Calculated properties

compound & space group & experimental value & theory & result \\
\hline
MoBr3 & P63/mcm & - & HSE06 & computed direct gap E_g^dir 3.18 eV \\
orthorhombic FePt2 & #71 & - & r²SCAN & formation energy -0.28 eV atom⁻¹ \\
orthorhombic Ta3Mn & #71 & - & r²SCAN & electronic density of states N(E_F) with SO coupling 0.66 per eV per atom; atomisation energy per atom including spin-orbit effects 6.43 eV atom⁻¹ \\
monoclinic Fe2(PO4)Cl & #15 & - & r²SCAN+U & electric field gradient V_zz at P -1.76 ×10²¹ V/m²; electric field gradient asymmetry η at the phosphorus nucleus 0.64; electric field gradient V_zz at Cl 5.65 ×10²¹ V/m²; electric field gradient asymmetry η at the chlorine nucleus 0.46; modulus of the chlorine nuclear quadrupole coupling e²Qq/h 11.2 MHz; highest zero-field quadrupole resonance frequency of the Cl nuclei 5.77 MHz \\
rhombohedral YFeO3 & #167 & YFeO3 (Pnma): volume = 11.19 Å³/atom (diffraction) & r²SCAN+U & mean atomic volume 11.3 Å3/atom \\
rhombohedral Mg3Pd4Bi & #166 & - & r²SCAN & reflectance at 450 nm 47 %; reflectance at 550 nm 52 %; reflectance at 633 nm 63 %; reflectance at 650 nm 65 % \\
trigonal YMgNi2Ga2 & #164 & - & r²SCAN & avg. Bader charge (Y) 1.73 e; avg. Bader charge (Mg) 1.59 e; avg. Bader charge (Ni) -1.00 e; avg. Bader charge (Ga) -0.66 e \\
Heusler CuAuZn2 & - & - & r²SCAN & occupation n_3d per Cu atom 9.8; band center ε_3d − E_F of occupied Cu states -3.17 eV; occupation n_5d per Au atom 9.8; band center ε_5d − E_F of occupied Au states -5.51 eV; occupation n_3d per Zn atom 10; band center ε_3d − E_F of occupied Zn states -7.86 eV \\
tetragonal Gd2Ge2O7 & #92 & Gd2Ge2O7 (phase not stated): refractive index = 1.922 & r²SCAN shifted to the HSE06 gap & refractive index perpendicular to the c axis at 589 nm 1.88; c-axis refractive index at 589 nm 1.86 \\
tetragonal BaSrGa2 & #123 & - & r²SCAN & fraction of daylight transmitted by a 10-nm-thick film 32 %; width of the photon-energy range with hyperbolic dispersion 0.00 eV; absorptive part ε_2 of the interband dielectric function averaged from 800 to 2500 nm 23 \\
BiRh3O6 & Cmmm & - & r²SCAN & elastic tensor component C44 59.6 GPa; elastic tensor component C55 67.3 GPa; elastic tensor component C66 124 GPa \\
HfTa2Ga4 & I4/mmm & - & r²SCAN & computed VBM–CBM gap 0.00 eV \\